compound  symmetry  system  functional  result  experiment
ZnBeSi2N4  I-4  temperature: 300, grain: 20  DFT (r2SCAN)  maximum directional lattice thermal conductivity at 300 K from the Boltzmann transport equation with r2SCAN 61.55 W/m-K; direction-averaged phonon thermal conductivity of the isotopically pure crystal at 300 K from the Boltzmann transport equation with r2SCAN 58.10 W/m-K; 4-phonon to total scattering rate ratio for heat-carrying modes (phonon BTE, r2SCAN, 300 K) 2.1 %; Λ at κ_cum/κ_L = 0.5 (r2SCAN phonon BTE, 300 K) 220.4 nm; κ_L along a at 300 K (BTE, r2SCAN) 48.41 W/m-K; lattice thermal conductivity along the b axis at 300 K (BTE, r2SCAN) 48.41 W/m-K  -
triclinic Li₅Nb₅WO₁₈  P1, No. 1  -  hybrid DFT (HSE06)  computed band gap with SOC 5.38 eV; D_calc 4.68 g/cm^3; energy relative to competing phases 44 meV/atom  -
cinnabar-type HgO  -  -  r2SCAN+D4  D_calc 10.95 g/cm^3; energy relative to competing phases -409 meV/atom  density = 11.14 g/cm³ (trigonal)
Sr2HfTe4  Pbam  -  hybrid DFT (HSE06)  computed lowest direct bandgap 1.01 eV  -
CsPbF3  Amm2  -  hybrid DFT (HSE06)  computed lowest direct bandgap 4.38 eV  -
monoclinic TlMoF₄  P2₁/c, No. 14  -  hybrid DFT (HSE06)  computed energy gap 3.69 eV  -
rhombohedral RbSc₂TaO₆  R3̄, No. 148  -  PBE0  low-frequency dielectric constant 13.8  -
LiNbO2  P63/mmc  temperature: 300  Boltzmann equation in the hybrid HSE06  average κ_L at 300 K (HSE06, BTE) 17.23 W/m-K; κ_L along the lowest-κ_L direction (HSE06, 300 K) 4.70 W/m-K; lattice thermal conductivity anisotropy ratio κ_max/κ_min at 300 K (BTE, HSE06) 4.99; mean relative phonon linewidth at 300 K (BTE, HSE06) 1.97 %; relative coherence contribution to the lattice thermal conductivity at 300 K (BTE, HSE06) 1.23 %  -
Ba4In10Sn13  I-43m  -  DFT (r2SCAN)  net magnetic moment μ 0.00 μ_B/atom  -
monoclinic Na₃Sm₄BiRh₅Ta₃O₂₄  P2₁/m, No. 11  -  r2SCAN, of the electrons alone, at long wavelengths  refractive index 2.682; birefringence 0.066  -
tetragonal Co₂Be₂Si  I4/mmm, No. 139  -  DFT-PBEsol  D_calc 6.01 g/cm^3; energy relative to competing phases 45 meV/atom; DOS(E_F) 0.50 per eV per atom  -
Ge2B2As4O13  Pba2  (100) surface  DFT (r2SCAN)  ionization potential 6.71 eV  -
cubic La₃Sc₅O₁₂  Ia3̄d, No. 230  -  hybrid DFT (HSE06)  atomic volume 14.2 Å³ per atom  -
rhombohedral In₃Se₄  R3̄m, No. 166  -  r2SCAN+rVV10  transport spin polarization (negative if minority spins dominate) 0.00 %; rms Fermi velocity 8.81 10⁵ m/s; smallest principal value of the plasma frequency tensor 1.21 eV; product of bulk resistivity and electron mean free path 38.4 10⁻¹⁶ Ω m²; best-axis ρλ product 26.8 10⁻¹⁶ Ω m²; highest ρλ among the transport axes 276.9 10⁻¹⁶ Ω m²  -
rhombohedral BaCO₃  R3m, No. 160  -  hybrid DFT (HSE06)  formation enthalpy -2.35 eV/atom  BaCO3 (witherite, Pnma): formation enthalpy = -291.3 kcal/mol (single crystal, 298 K)
tetragonal NaBiSiS₄  P4/nnc, No. 126  -  DFT (r2SCAN)  computed lowest direct bandgap 1.38 eV  -
rhombohedral Al₃CrO₆  R3, No. 146  temperature: 300, grain: 20  DFT (r2SCAN)  4-phonon to total scattering rate ratio for heat-carrying modes (phonon BTE, r2SCAN, 300 K) 2.4 %; Λ at κ_cum/κ_L = 0.5 (r2SCAN phonon BTE, 300 K) 66.0 nm  -
tetragonal MgZn₇Pd₂O₁₀  P4̄m2, No. 115  -  DFT (r2SCAN)  ε_∞ (r2SCAN) 4.76  -
trigonal Ni₂MnO₃  P3̄m1, No. 164  -  DFT (r2SCAN)  largest atomic magnetic moment 4.08 μB; saturation magnetization 0.00 T; magnetic energy difference ΔE = E_other − E_FM (lowest-energy other order) -160 meV per magnetic atom  -
orthorhombic Bi₂O₂Te  Amm2, No. 38  -  DFT (r2SCAN)  computed lowest direct bandgap 1.80 eV  -
hexagonal LiSn₄  P6̄m2, No. 187  -  DFT (r2SCAN)  net magnetic moment μ 0.00 μ_B/atom  -
trigonal B₂O₃  P3₁21, No. 152  -  DFT (r2SCAN)  atomic volume 20.3 Å³ per atom  B2O3 (P31): volume = 9.05 Å³/atom (diffraction)
monoclinic Se₂S  C2, No. 5  (310)-oriented surface  r2SCAN+rVV10  surface energy σ 0.20 J/m2  -
inverse perovskite Sc₃AlN  -  (210)-oriented surface  DFT (r2SCAN)  surface energy σ 1.94 J/m2  -